{"formula": "As2O3", "sg": "P21", "xc": "HSE06", "theoretical band gap Eg [eV]": 4.31, "measured": "As2O3 (phase not stated): band gap = 4.0 eV (approximate value)"}
{"formula": "Sr4Zn2Ta2O11", "sg": "Cm", "xc": "r2SCAN", "formation energy [eV atom⁻¹]": -2.87}
{"formula": "RaSn2O5", "sg": "C2/c", "xc": "HSE06", "theoretical band gap Eg [eV]": 4.04}
{"formula": "NbRuSb half-Heusler", "xc": "r²SCAN+rVV10", "theoretical band gap Eg [eV]": 0.56}
{"formula": "Cu2BeSiSe2S2", "sg": "Pc", "case": "(010) surface", "xc": "the study of adsorption in HSE06+D4 (starting from r²SCAN's structures)", "ΔE_ads(CO) at the HSE06-D4 level [eV]": -0.63}
{"formula": "Cs8(SH)4(SeH)3F", "sg": "Pm", "case": "no spin", "xc": "r²SCAN+rVV10", "density ρ [g cm⁻³]": 3.89, "E_coh [eV atom⁻¹]": 2.99}
{"formula": "ZrSnS3", "sg": "Pnma", "case": "(101)-oriented surface", "xc": "r²SCAN+rVV10", "surface energy γ [J m⁻²]": 0.28}
{"formula": "ordered NiGe0.5Si0.5", "sg": "P21/c", "xc": "r2SCAN", "density ρ [g cm⁻³]": 7.18, "ΔE vs. competing phases [meV per atom]": 31, "E_coh [eV atom⁻¹]": 4.83, "electronic density of states at the Fermi level N(EF) [per eV per atom]": 0.27}
{"formula": "RbNb3Mo2O14", "sg": "P-3m1", "xc": "HSE06", "theoretical smallest direct gap [eV]": 3.63, "theoretical band gap with SOC [eV]": 3.59, "density ρ [g cm⁻³]": 3.52, "ΔE vs. competing phases [meV per atom]": 27}
{"formula": "Ti2Mo7CuGe5C6", "sg": "P31m", "xc": "r2SCAN", "volume [Å^3/atom]": 13.1}
{"formula": "Li3Zn2FeO6", "sg": "C2/m", "xc": "r²SCAN+U", "maximum on-site magnetic moment [μ_B]": 2.82, "magnetization [T]": 0.00, "E(lowest non-FM order) − E(FM) [meV per magnetic atom]": -3}
{"formula": "KW7N12", "sg": "P-31m", "xc": "BEEF-vdW", "magnetization M [Bohr magnetons per atom]": 0.00}
{"formula": "Cu2Mo3Se4", "sg": "P-1", "xc": "r2SCAN", "density ρ [g cm⁻³]": 6.87, "ΔE vs. competing phases [meV per atom]": 36, "E_coh [eV atom⁻¹]": 4.33, "electronic density of states at the Fermi level N(EF) [per eV per atom]": 0.41}
{"formula": "Fe2O3", "sg": "C2/m", "xc": "r²SCAN+U", "volume [Å^3/atom]": 10.9, "measured": "Fe2O3 (R-3c): volume = 10.06 Å³/atom (diffraction)"}
{"formula": "Ti2TaBi", "sg": "P4/nmm", "xc": "r²SCAN+rVV10", "density ρ [g cm⁻³]": 9.70, "E_coh [eV atom⁻¹]": 5.22, "electronic density of states at the Fermi level N(EF) [per eV per atom]": 0.951}
{"formula": "SnO2", "sg": "P21/c", "xc": "HSE06", "theoretical smallest direct gap [eV]": 3.23, "measured": "SnO2 (rutile, P42/mnm): band gap = 3.7 eV"}
{"formula": "Pt4AgAu", "sg": "P3m1", "case": "(0001)-oriented surface", "xc": "r2SCAN", "surface energy γ [J m⁻²]": 1.05}
{"formula": "Cd3S2Cl2", "sg": "R-3m", "xc": "r²SCAN+rVV10", "incompressibility [GPa]": 40}
{"formula": "ordered TiGe0.5Si1.5", "sg": "Amm2", "xc": "r2SCAN", "volume [Å^3/atom]": 14.7}
{"formula": "Ba2PdSi", "sg": "P21/m", "case": "(101) surface", "xc": "r2SCAN", "surface energy γ [J m⁻²]": 0.56}
{"formula": "La3Fe2Sb6", "sg": "P21/m", "case": "(10-1) surface", "xc": "r2SCAN", "work function φ [eV]": 4.40}
{"formula": "KGaAs2O7", "sg": "P-1", "xc": "r2SCAN", "incompressibility [GPa]": 54}
{"formula": "TiSn2O4", "sg": "P42/mbc", "xc": "HSE06", "theoretical smallest direct gap [eV]": 2.03, "theoretical band gap with SOC [eV]": 1.98, "measured": "band gap = 1.5 eV (powder, surface photovoltage spectroscopy), optical gap = 1.5 eV (roughly, the onset of the photovoltage, at an unstated temperature, by surface photovoltage spectroscopy, on a powder)"}
{"formula": "Ca8Hf3GeO16", "sg": "P21/m", "case": "(100)-oriented surface", "xc": "r2SCAN", "surface energy γ [J m⁻²]": 1.17}
{"formula": "KInTe2", "sg": "I4/mcm", "xc": "the study of doping limits (r²SCAN+rVV10, against HSE06's band edges)", "n-type doping limit below the CBM [eV]": -0.38}
{"formula": "Pd4Pt5Bi", "sg": "I4/mmm", "xc": "r²SCAN+rVV10", "magnetization M [Bohr magnetons per atom]": 0.00}
{"formula": "Cu29Be3Ge4", "sg": "C2/m", "case": "(001)-oriented surface", "xc": "RPBE", "OH adsorption energy (RPBE) [eV]": 0.11, "ΔE_Cl (RPBE) [eV]": -0.95, "RPBE ΔΔE_ads (Cl − OH) [eV]": -1.06}
{"formula": "NiCuAu6In", "sg": "P1", "xc": "r2SCAN", "magnetization M [Bohr magnetons per atom]": 0.00}
{"formula": "KMg4P3", "sg": "Cmcm", "xc": "r2SCAN", "shear modulus μ [GPa]": 34, "tensile modulus [GPa]": 83}
{"formula": "Ca5Nb35C39", "sg": "P4/m", "xc": "LDA", "shear modulus μ [GPa]": 196, "tensile modulus [GPa]": 479}
{"formula": "CaMg15O16", "sg": "Pmma", "xc": "HSE06", "theoretical band gap Eg [eV]": 6.36}
{"formula": "Hf2Ni2AlSb", "sg": "I-42d", "xc": "r2SCAN", "volume [Å^3/atom]": 17.9}